Simulation summary

| Compound | Space group | System | Method | Volume [Å³ per atom] | measured |
|---|---|---|---|---|---|
| Ru3Ga | P63/mmc, No. 194 | - | DFT (PBE) | 14 | - |
| GeSi3O8 | P321, No. 150 | 50% unlike-species pairs, P321 ordering | DFT (PBEsol) | 16 | - |
| HfAuGa | P-6m2, No. 187 | under biaxial strain of +1.5% in the (0001) plane | DFT (PBE) | 19 | - |
| Al4P3As | Amm2 | - | GFN1-xTB (tight binding) | 21 | - |
| Mo2Se3Te | P-3m1, No. 164 | - | r²SCAN+D3(BJ) | 22 | - |
| Ta3Nb2C5 | Cm, No. 8 | uniaxial strain ε = +1% along [001] | SevenNet-l3i5 (machine-learned potential) | 12 | - |
| Cr3RuAs4 | P2/m, No. 10 | - | DFT (PBEsol) | 15 | - |
| NbRuCo2 | Pmm2, No. 25 | uniaxial strain ε = +1% along [100] | DFT (PBEsol) | 13 | - |
| Pb2SnS2Te | Imm2, No. 44 | - | PET-OMat-S (machine-learned potential) | 29 | - |
| InV4AlO8 | C2/m | - | PBE+U | 11 | - |
| NaSH | R3m | - | DFT-LDA | 15 | - |
| Pb3TiZr2O9 | Cmmm, No. 65 | pressure: 3 GPa | DFT (r2SCAN) | 14 | - |
| Fe2CoPt | Pmmm, No. 47 | - | EAM (force field) | 12 | - |
| TaNb3N4 | P3m1, No. 156 | pressure: 3 GPa | DFT-LDA | 10 | - |
| GeC7 | P-43m | +1% biaxial strain in the (001) plane | DFT (PBEsol) | 7 | - |
| SnGe2O6 | C2 | P1 order with 33% unlike pairs | MACE-MPA-0 (machine-learned potential) | 16 | - |
| MnRu3 | Pmmm | - | DFT (PBE) | 13 | - |
| Ta2W2CN3 | Cm | - | DFT-LDA | 12 | - |
| Mg3Cu5 | C222, No. 21 | uniaxial strain ε = -1% along [001] | PET-MAD-S 1.6 (machine-learned potential) | 14 | - |
| CoNiSi2 | P4/mmm, No. 123 | under biaxial strain of -1.2% in the (100) plane | DFT-LDA | 10 | - |
| TiWRu2 | P4/mmm, No. 123 | under biaxial strain of -1.5% in the (001) plane | DFT (r2SCAN) | 14 | - |
| InNbO4 | P-4m2, No. 115 | - | MACE-MPA-0 (machine-learned potential) | 12 | InNbO4 (P2/c): volume 11.96 Å³/atom (diffraction) |
| vacancy-ordered double perovskite K2SnBr6 | Fm-3m, No. 225 | under biaxial strain of -1.6% in the (001) plane | DFT (PBEsol) | 32 | - |
| Cd6Se5Te | P3m1, No. 156 | - | DFT (r2SCAN) | 30 | - |
| W3MoS8 | P-6m2, No. 187 | uniaxial strain ε = +0.5% along [1-100] | CHGNet 0.3.0+D3(BJ) (machine-learned potential) | 18 | - |
| B2 TiPd | Pm-3m, No. 221 | - | PET-OMat-S (machine-learned potential) | 16 | volume 16.08 Å³/atom (diffraction) |
| rock-salt LaS | - | - | DFT (PBEsol) | 24 | volume 25.08 Å³/atom (diffraction) |
| CoCu | C2/m, No. 12 | - | DFT (PBE) | 11 | - |
| LiVNCl | P-6m2, No. 187 | - | PET-OMat-S (machine-learned potential) | 12 | - |
| BaSrTi2O6 | Cm, No. 8 | - | MACE-MPA-0 (machine-learned potential) | 13 | - |
| GeSiCSn | Cm | at 5 GPa | DFT (r2SCAN) | 17 | - |
| A15 Ta3Au | - | under biaxial strain of +1.5% in the (001) plane | DFT-LDA | 17 | unstrained Ta3Au (Pm-3n): volume 17.78 Å³/atom (diffraction) |